Simulation summary

GW (G0W0@PBE) gives BST50 (BaSrTi2O6) (P4/mmm) (superlattice with 1/1 periodicity) a computed energy gap of 3.2 eV. Measurements on Ba0.5Sr0.5TiO3 (alloy, Pm-3m) find an optical gap of 3.96 eV (film). PBE+D3(BJ) predicts that a sheet of YInCl2 (bilayer, one layer rotated by 180°, Cl directly above Y) has a density of states within about 0.2 eV of the Fermi energy of 0.989 states/eV per atom and an adhesion energy between the two layers of 0.259 J m-2. GGA-PBEsol gives SrFeO2 (P4/mmm) a mean atomic volume of 13 Å^3/atom. In experiments on it, the volume is 13.84 Å³/atom (diffraction). PET-OMat-S (machine-learned potential) gives Hf3Zr3C2N2 (R3) (superlattice with 1/1 periodicity) a mean atomic volume of 15 Å^3/atom. SevenNet-l3i5 (machine-learned potential) gives Na6ZnAlSn (Cm) (superlattice with 1/1 periodicity) a formation energy per atom of 0.0 eV/atom. GGA-PBE gives In4AlGaSb6 (P3m1) (superlattice with 1/1 periodicity) a Voigt–Reuss–Hill shear modulus of 20.55 GPa, a modulus of elasticity (Hill average) of 52.49 GPa, a C11 of 69.59 GPa, a C12 of 26.78 GPa, a C13 of 21.10 GPa and a C33 of 76.14 GPa. r²SCAN gives LiSbSe2 (Pmmn) a mean atomic volume of 23 Å^3/atom. MS2 gives V4C2AsP (P-3m1) (superlattice with 2/2 periodicity) a density of states within about 0.4 eV of the Fermi energy of 0.495 states/eV per atom. GGA-PBEsol predicts that TaVNb2C2N2 (Pm) (superlattice with 2/2 periodicity) has a ρ of 9.356 g/cc, an average distance from each atom to its closest neighbor of 2.174 Å, a lattice parameter a of 5.872 Å, a lattice constant b of 2.804 Å, a cell parameter along the c axis of 10.13 Å and a β (conventional cell) of 90.14 deg. rev-vdW-DF2 gives ReMoSSeTe2 (P3m1) (1 + 1 superlattice) a mean atomic volume of 22 Å^3/atom. PBE+D3(BJ) predicts that a sheet of MoSe2 has a formation energy per atom of -0.6 eV/atom. GGA-PBE predicts that ThCr2Si2-type SrCo2P2 (I4/mmm) has a formation energy per atom of -0.8 eV/atom. r²SCAN gives Th2N2BrCl (P2_1/m) (superlattice with 2/2 periodicity) a computed energy gap of 2.9 eV. GGA-PBEsol predicts that RuCo4 (C2/m) has a magnetization M of 1.0 μ_B/atom. rev-vdW-DF2 predicts that a sheet of zirconium ditelluride (ZrTe2) (two monolayers in the same orientation, tellurium above tellurium) has a work function φ of 5.1 eV. r²SCAN predicts that HgZnSeTe (R3m) (remark: doubtful: it includes the strain energy of another functional's geometry) has a formation energy per atom of -0.4 eV/atom.